{"compound": "intermetallic La4Ag3Zn", "space_group": "P4/mmm", "system": "pressure: 8 GPa", "method": "r²SCAN", "calculated band gap [eV]": 0.00}
{"compound": "Al3NPAs", "space_group": "Imm2", "method": "SCAN", "calculated band gap [eV]": 0.81}
{"compound": "RbAsS2", "space_group": "Cc", "system": "(010) in-plane biaxial strain of +2%", "method": "M06-SX", "calculated band gap [eV]": 3.05}
{"compound": "Ga2Al3P4As", "space_group": "Imm2", "system": "pressure: 2 GPa", "method": "RS-DDH", "calculated band gap [eV]": 2.15}
{"compound": "Al3As3Si3Se2S", "space_group": "P31m", "method": "r²SCAN+D3(BJ)", "calculated band gap [eV]": 1.23}
{"compound": "face-centered cubic gold", "system": "(111) in-plane biaxial strain of -3%", "experimental value": "unstrained Au (Fm-3m): band gap = 0 eV (a metal, no gap)", "method": "HSE06", "calculated band gap [eV]": 0.00}
{"compound": "IrCoGe4 (iridium cobalt germanide)", "space_group": "P4/mmm", "method": "r²SCAN", "calculated band gap [eV]": 0.00}
{"compound": "intermetallic Hf5Cr", "space_group": "P4/mmm", "method": "r²SCAN", "calculated band gap [eV]": 0.00}
{"compound": "Zn2Y2Cu2As3P", "space_group": "Cm", "system": "+2% biaxial strain in the (001) plane", "method": "r²SCAN", "remark": "doubtful: the gap is so narrow that the bands may be crossed or inverted", "calculated band gap [eV]": 0.09}
{"compound": "TaIrPtAl", "space_group": "R3m", "method": "HSE06", "remark": "doubtful: it relaxed to a cell whose proportions differ from the given one's by over 8%", "calculated band gap [eV]": 0.00}
{"compound": "Be4Zn4S7Se", "space_group": "P3m1", "method": "r²SCAN+SOC", "calculated band gap [eV]": 3.20}
{"compound": "intermetallic MgTiAg4", "space_group": "Cmmm", "method": "HSE03", "calculated band gap [eV]": 0.00}
{"compound": "YInS3 (yttrium indium sulfide)", "space_group": "Cm", "method": "DD-r²SCANH", "calculated band gap [eV]": 2.41}
{"compound": "Si4Ge3Sn", "space_group": "Pm", "method": "HSEsol+SOC", "calculated band gap [eV]": 0.32}
{"compound": "BiSbV2O8", "space_group": "P2", "system": "(100) in-plane biaxial strain of +1.5%", "method": "PBEsol", "calculated band gap [eV]": 2.46}
{"compound": "Mg2PbSiSb4", "space_group": "I-4", "system": "(001) in-plane biaxial strain of -1.6%", "method": "PBEsol", "remark": "doubtful: the gap is so narrow that the bands may be crossed or inverted", "calculated band gap [eV]": 0.08}
{"compound": "Hf3TaN (hafnium tantalum nitride)", "space_group": "Pm-3m", "method": "PBEsol", "calculated band gap [eV]": 0.00}
{"compound": "PbZn3Se2STe", "space_group": "Cm", "system": "on the lattice of CdZn3Se2STe", "method": "HSE06", "calculated band gap [eV]": 1.11}
{"compound": "CuGaCl4 (copper gallium chloride)", "space_group": "I-4", "method": "MS2", "calculated band gap [eV]": 2.24}
{"compound": "GaAl3N4", "space_group": "Amm2", "system": "-1% biaxial strain in the (001) plane", "experimental value": "Al0.75Ga0.25N (alloy, wurtzite, P63mc): band gap = 5.25 eV (film, 300 K, deep-UV photoluminescence)", "method": "HSE06", "calculated band gap [eV]": 4.35}
{"compound": "intermetallic Ni2AuGa", "space_group": "Cmmm", "method": "PBEsol+DMFT", "calculated band gap [eV]": 0.00}
{"compound": "BeZnTeS", "space_group": "Pm", "method": "HISS+SOC", "calculated band gap [eV]": 2.24}
{"compound": "TaTiMoS6", "space_group": "P3m1", "method": "r²SCAN+D3(BJ)", "calculated band gap [eV]": 0.00}
{"compound": "TeSe2", "space_group": "C2/m", "system": "(100) in-plane biaxial strain of -4.5%, no out-of-plane cell relaxation", "method": "r²SCAN+D3(BJ)", "calculated band gap [eV]": 0.78}
{"compound": "intermetallic ZrTi2Pd", "space_group": "P4/mmm", "method": "vdW-DF-C09", "calculated band gap [eV]": 0.00}
{"compound": "CaMg2As2 (calcium magnesium arsenide)", "space_group": "P-3m1", "method": "HSE12", "calculated band gap [eV]": 2.15}
{"compound": "Sn3S4Se2", "space_group": "P3m1", "method": "evGW0@PBEsol", "calculated band gap [eV]": 1.63}
{"compound": "B3P2Sb", "space_group": "P3m1", "system": "(0001) in-plane biaxial strain of -1.5%", "method": "MGGAC", "calculated band gap [eV]": 0.44}
{"compound": "Al4SeS3H4", "space_group": "P1", "method": "rVV10", "calculated band gap [eV]": 1.96}
{"compound": "Sr2SSe", "space_group": "R-3m", "method": "AM05", "calculated band gap [eV]": 2.19}
{"compound": "intermetallic LaCuIn3", "space_group": "Fmm2", "method": "HISS+SOC", "calculated band gap [eV]": 0.00}
{"compound": "Ag3InGa2S6 (silver indium gallium sulfide)", "space_group": "C2/m", "method": "rVV10", "calculated band gap [eV]": 0.80}